Formula	Symmetry	System	Functional	Remark	Result	expt.
monoclinic C₈H₁₈N₂Te₄	C2/m, No. 12	+0.75% (100) biaxial strain	rVV10	doubtful: the cell isn't fully relaxed	directionally averaged hole effective mass (harmonic mean) 1.171 mₑ; energy relative to the unstrained structure 0.091 meV atom⁻¹; average in-plane normal stress (+ tensile, − compressive) 0.062 GPa	-
Fe2AlB2	Cmmm	+2.4% biaxial strain in the (001) plane	r²SCAN	-	net magnetization 0.58 μ_B/atom	unstrained Fe2AlB2 (orthorhombic Fe2AlB2 type, Cmmm): saturation moment per atom = 0.5 μB (powder, SQUID magnetometry)